DFT results

Q: What does r2SCAN meta-GGA give for tetragonal CuInSb (space group P4/nmm) (on the lattice of AuInSb) (remark: doubtful)?
A: The Drude plasma energy (in the basal plane) is 7.366 eV and the Drude plasma energy (along c) is 6.263 eV.

Q: What does DFT (PBEsol) give for orthorhombic Hf3AlN2 (space group Immm)?
A: The volume is 14.5 Å³ per atom.

Task: estimate the MACE-MPA-0 (machine-learned potential) result for hexagonal Mn5Rh (space group P-62m).
Answer: energy of formation -0.07 eV per atom

Task: estimate the r2SCAN meta-GGA result for rhombohedral Sc2CuZn3 (space group R-3m).
Answer: energy of formation -0.37 eV per atom

Q: What does r2SCAN meta-GGA give for orthorhombic W2CSi (space group Pmc21)?
A: The density is 13.45 g/cm³, the mean distance to the nearest neighbour is 2.044 Å, the lattice constant a is 2.950 Å, the lattice constant b is 4.578 Å, the lattice constant c is 7.455 Å and the mean distance from the W site to its first shell of neighbours is 2.696 Å.

Q: What does DFT (PBEsol) give for orthorhombic Y2Ti3MnAl4C2 (space group Fmmm) (remark: not the ground state)?
A: The volume is 16.2 Å³ per atom.

Task: estimate the vdW-DF-cx result for cubic ScAgCuMg (space group F-43m) (remark: doubtful: it includes the strain energy of another functional's geometry).
Answer: energy of formation -0.24 eV per atom

Task: estimate the PET-OMat-S (machine-learned potential) result for Ru4Al3Ge (space group P4/mmm).
Answer: volume 13.6 Å³ per atom

Task: estimate the r2SCAN meta-GGA result for Mg2Pt (space group I4/mcm).
Answer: volume 18.8 Å³ per atom

Task: estimate the rVV10 result for Pt3TeS5 (space group Cm) (+3% uniaxial strain along [010]).
Answer: volume 20.8 Å³ per atom

Q: What does HSE06 hybrid DFT give for La4Cd3Ga (space group R-3m)?
A: The energy of formation is -0.44 eV per atom.

Task: estimate the HSE06 hybrid DFT result for tetragonal ScPdCuGe2 (space group I-4m2) (remark: without LO-TO splitting).
Answer: top optical phonon 305 cm⁻¹

Task: estimate the rSCAN result for trigonal Ru2CoAl3 (space group P-3m1).
Answer: energy of formation -0.67 eV per atom

Task: estimate the DFT (PBEsol) result for monoclinic Ta2Li (space group P21/m) (at 20 GPa).
Answer: density of states within about 0.2 eV of the Fermi level 0.789 states/eV per atom

Task: estimate the TM result for orthorhombic Ta3W2Mo (space group Cmm2).
Answer: volume 16.7 Å³ per atom

Task: estimate the rVV10 result for hexagonal GeSb4Te7 (space group P-3m1) (+0.8% uniaxial strain along [1-100]).
Answer: volume 33.2 Å³ per atom

Q: What does HSE06 hybrid DFT give for ZrSc7Sb4 (space group I-42m)?
A: The volume is 23.1 Å³ per atom.

Task: estimate the HSE06 hybrid DFT result for cubic IrPS (space group P213).
Answer: lattice constant a 5.638 Å, density 9.460 g/cm³, mean distance to the nearest neighbour 2.220 Å, shortest distance from P to its first shell of neighbours 2.161 Å and longest distance from P to its first shell of neighbours 2.339 Å
As measured, IrPS (pyrite type) has a density of 9.4 g/cm³ (298 K, X-ray density).

Task: estimate the PET-OMAD-S (machine-learned potential) result for monoclinic Sc2S3 (space group C2/m).
Answer: bulk modulus 58 GPa

Task: estimate the MN12-SX result for rhombohedral ordered MgS0.5Se0.5 (space group R-3m) (-3% biaxial strain in the (0001) plane).
Answer: calculated smallest direct gap 4.181 eV

Task: estimate the rVV10 result for Cd3SnTe4 (space group I-42m) (remark: doubtful: it includes the strain energy of another functional's geometry).
Answer: energy of formation -0.26 eV per atom

Task: estimate the DFT (PBEsol) result for tetragonal Ca3Ru2Au (space group P4/mmm).
Answer: energy of formation 0.16 eV per atom

Q: What does HSE06 hybrid DFT give for monoclinic ordered CaZnSi0.5Ge0.5 (space group C2/m)?
A: The calculated band gap is 0.00 eV.

Task: estimate the HSE06 hybrid DFT result for hexagonal ordered W0.2Mo0.8C (space group P-6m2) (remark: doubtful: it includes the strain energy of another functional's geometry).
Answer: energy of formation -0.19 eV per atom

Q: What does DFT (PBEsol) give for trigonal Zr3CN2 (space group P-3m1)?
A: The resistivity at 300 K is 13.5 μΩ cm.

Task: estimate the AM05 result for tetragonal BaAcGaO4 (space group I4mm).
Answer: mean electron mass 0.52 electron masses

Task: estimate the CHGNet 0.3.0+D3(BJ) (machine-learned potential) result for gamma-CsPbI3 (-1.6% uniaxial strain along [100]).
Answer: volume 44.1 Å³ per atom
Experimentally, unstrained CsPbI3 (Pnma) has a volume of 47.46 Å³/atom (295 K, diffraction).

Task: estimate the DFT (PBEsol) result for Ca6SeS4 (space group C2/m).
Answer: volume 24.7 Å³ per atom

Task: estimate the PBEsol0 result for monoclinic ordered Cs1.5Na0.5AuAs0.5P0.5 (space group Pm).
Answer: calculated smallest direct gap 1.466 eV

Task: estimate the DFT-LDA result for rhombohedral ordered PbHf0.5Ti0.5O3 (space group R3).
Answer: calculated band gap 2.27 eV

Q: What does DFT (PBEsol) give for tetragonal Na3BiSe4 (space group I-42m)?
A: The lowest optical phonon at the zone centre (negative if imaginary) is 26.86 cm⁻¹.

Q: What does r2SCAN+rVV10 give for orthorhombic ordered ZnSe0.25S0.5Te0.25 (space group Pmm2)?
A: The energy of formation is -0.61 eV per atom.